zinc-blende SnC by PET-MAD-S 1.6 (machine-learned potential) -> mean atomic volume 16.1 A^3/atom
zinc-blende GaBi by CHGNet 0.3.0 (machine-learned potential) -> mean atomic volume 33.2 A^3/atom
Li3Sc (space group Pm-3m) by DFT (r2SCAN) -> mean atomic volume 21.7 A^3/atom
chalcopyrite AgAlS$_2$ (space group I-42d) by MACE-MPA-0 (machine-learned potential) -> mean atomic volume 21.8 A^3/atom [expt.: volume 20.80 Å³/atom (diffraction)]
ordered Li$_2$Se$_{0.75}$S$_{0.25}$ (space group Pm-3m) by DFT (PBE) -> mean atomic volume 17.4 A^3/atom
B2 FeCo by PET-OMat-S (machine-learned potential) -> mean atomic volume 11.5 A^3/atom [expt.: volume 11.66 Å³/atom (diffraction)]
GaAl$_2$AsSb$_2$ (space group Imm2) by DFT (r2SCAN) -> mean atomic volume 27.1 A^3/atom
HfZrSiGeO8 (space group I-4m2) by MACE-MPA-0 (machine-learned potential) -> mean atomic volume 11.6 A^3/atom
Si$_2$Sb$_3$AsO$_{14}$ (space group P3) by DFT (PBEsol) -> mean atomic volume 14.6 A^3/atom
ScGaZnO$_4$ (space group R3m) by DFT (PBEsol) -> mean atomic volume 11.2 A^3/atom
ordered Hg$_{0.5}$Cd$_{0.5}$Se$_{0.5}$Te$_{0.5}$ (space group Pmm2) by MACE-MPA-0+D3(BJ) (machine-learned potential) -> mean atomic volume 32.2 A^3/atom
TiTaMo$_2$ (space group Imm2) by EAM (force field) -> mean atomic volume 16.6 A^3/atom
GeCSi$_3$ (space group Cm) by SevenNet-0 (machine-learned potential) -> mean atomic volume 16.3 A^3/atom
Cd6Te4SSe (space group Cm) by PET-OMat-S (machine-learned potential) -> mean atomic volume 33.4 A^3/atom
YScInN$_3$ (space group I4mm) by DFT (PBEsol) -> mean atomic volume 12.7 A^3/atom
Ti$_2$ZrSnO$_8$ (space group I-4) by WC -> mean atomic volume 10.8 A^3/atom